- BiHgOS in C2/m: r2SCAN+D4 D_calc 9.04 g/cc, signed distance to the hull of all other phases (positive above) 14 meV atom⁻¹
- defect chalcopyrite ZnAl2Se4: DD-r2SCANH with spin-orbit coupling calculated band gap Eg 3.78 eV; vs measured: band gap = 3.5 eV (single crystal, 298 K)
- La2MoO6 in I-42m: r2SCAN+D4 calculated band gap Eg 3.96 eV; vs measured: band gap = 3.65 eV (powder, absorption edge from reflection spectrum)
- Sr2PbTiO6 in P21/c: r2SCAN, harmonic lowest Γ-point optical phonon frequency (r2SCAN, negative if imaginary) 85 1/cm, maximum Γ-point phonon frequency ω_max (r²SCAN, no non-analytic term correction) 728 1/cm, lowest cell-doubling phonon frequency (r2SCAN, negative if imaginary) 62 1/cm, wavenumber of the largest imaginary mode at the r²SCAN level (written as negative, 0 if absent) 0 1/cm, r²SCAN maximum phonon frequency ω_max 731 1/cm, r2SCAN phonon frequency averaged over all modes 289 1/cm
- Li2Gd2InSn in P-6m2: r²SCAN bulk modulus B0 50 GPa
- GdZnBr5 in I-4: r²SCAN formation energy from the elements -1.61 eV atom⁻¹
- CaLu2Te4 in C2/m: r2SCAN+rVV10 formation energy from the elements -1.66 eV atom⁻¹
- CsTi2Cl9 in R3m, no spin: GGA-PBE calculated band gap Eg 2.50 eV
- Zr2Ni2H in Pm: r²SCAN cell volume per atom 13.5 A^3/atom
- Cs2KAs in P63/mmc: a fit to the RPA's screening (on r2SCAN's bands) screening wavenumber 1.04 Å⁻¹
- Rh2CoIn in Fm-3m: r²SCAN formation energy from the elements -0.16 eV atom⁻¹
- LaMn2Pt3 in Cmmm: r²SCAN formation energy from the elements -0.85 eV atom⁻¹